| Crystal | Symmetry | System | Theory | Remark | Result | measured |
|---|---|---|---|---|---|---|
| MnPt2Pd9 | P-3m1 | on the lattice of MnPt2Ni9 | LDA | - | largest atomic spin magnetic moment 3.052 μB | - |
| SiGeN$_2$O | P2$_1$, monoclinic | (100) in-plane biaxial strain of +1% | PBEsol | doubtful | reciprocal of the direction-averaged inverse hole effective mass 5.939 m_0 | - |
| HfSnS$_4$ | P3m1, trigonal | - | PBE+D3(BJ) | - | mean atomic volume 22.2 Å³ per atom | - |
| Hf$_2$GeSiO$_8$ | I$\bar{4}$, tetragonal | (110) in-plane biaxial strain of +3% | PBE | - | avg. in-plane stress (+ = tension) 10.08 GPa | - |
| V2CO | P4/mmm | - | PBE | not the ground state | ΔE$_f$ -1.02 eV atom⁻¹ | - |
| ordered In$_{1.5}$Ga$_{0.5}$S$_3$ | R3, rhombohedral | - | PBE | - | mean atomic volume 21.8 Å³ per atom | - |
| SnSSe | C2/m, monoclinic | - | GW (G0W0 from PBEsol) | doubtful: the k-points may have missed a band edge, or a crossing of bands | calculated band gap 1.22 eV | SnSSe (alloy, P-3m1): band gap 1.59 eV (nanostructure, diffuse reflectance) |
| Sn2C3Si3 | P3m1 | - | r²SCAN | doubtful: it includes the strain energy of another functional's geometry | ΔE$_f$ 0.46 eV atom⁻¹ | - |